Calculated properties

DFT (LDA) predicts that Heusler ZrNi$_{2}$Al has a volume of 13.5 Å³ per atom.

DFT (PBE) predicts that rhombohedral Al4C3 [R-3m] (-0.5% biaxial strain in the (0001) plane) has an energy relative to the unstrained cell of 0.789 meV/atom and a mean in-plane stress, positive in tension of -2.147 GPa.

PET-OMAD-S (machine-learned potential) gives RuCuAl [F$\bar{4}$3m] a shear modulus (Hill average) of 18.52 GPa, a Young's modulus (Hill average) of 53.50 GPa, an elastic constant C11 of 179.0 GPa, an elastic constant C12 of 152.4 GPa, an elastic constant C44 of 23.14 GPa and a Poisson's ratio (Hill average) of 0.445.

WC gives Ag$_{3}$Sn [Pm$\bar{3}$m] a mean Fermi velocity of 11.72 10⁵ m/s.

DFT (PBEsol) predicts that w-aluminum nitride has a mean lattice thermal conductivity at 300 K of 309.9 W/(m K), a lattice thermal conductivity across the c axis at 300 K of 317.3 W/(m K), a lattice thermal conductivity along the c axis at 300 K of 295.0 W/(m K) and a mean lattice thermal conductivity at 300 K with a single isotope of each element of 310.3 W/(m K). Experiment gives AlN (P63mc) a thermal conductivity of 260 W/(m K) (wurtzite), a thermal conductivity of 2.5 W/(cm K) (wurtzite, single crystal, 300 K) and a thermal conductivity of 170 W/(m K) (packaging material).

PET-OMAD-S (machine-learned potential) predicts that hcp magnesium (+1.5% biaxial strain in the (10-10) plane) (remark: without LO-TO splitting) has a top optical phonon of 237 cm⁻¹. As measured, unstrained Mg (hcp, P63/mmc) has a highest zone-centre phonon of 7.23 THz, or 241 cm⁻¹ (290 K, Γ3+ mode, from force-constant fit to measured phonon data).

DFT (PBEsol) gives MgZn$_{2}$S$_{2}$Se [I$\bar{4}$m2] a density of 3.863 g/cm³, a mean distance to the nearest neighbour of 2.375 Å, a lattice constant a of 3.923 Å, a lattice constant c of 16.66 Å and a mean distance from the Mg site to its 4 nearest neighbours of 2.435 Å.

DFT (PBEsol) gives ordered Si$_{0.5}$Sn$_{0.5}$ [P$\bar{6}$m2] (-0.8% biaxial strain in the (0001) plane) a shear modulus (Hill average) of 37.67 GPa, a Young's modulus (Hill average) of 94.73 GPa, an elastic constant C11 of 124.3 GPa, an elastic constant C12 of 41.70 GPa, an elastic constant C13 of 27.57 GPa and an elastic constant C33 of 143.1 GPa.

DFT (r2SCAN) gives Mo [Im-3m] a volume of 15.6 Å³ per atom. As measured, it has a volume of 15.59 Å³/atom (diffraction).

TASK predicts that Ca$_{3}$NSb [Pm$\bar{3}$m] has a calculated smallest direct gap of 1.404 eV.

DFT (LDA) predicts that CaC2-type strontium carbide has a volume of 17.9 Å³ per atom. In the lab, SrC2 (I4/mmm) shows a volume of 19.09 Å³/atom (diffraction).

PW91+SOC gives TaC$_{2}$ [P6/mmm] (on the lattice of TaB2) a calculated band gap of 0.00 eV.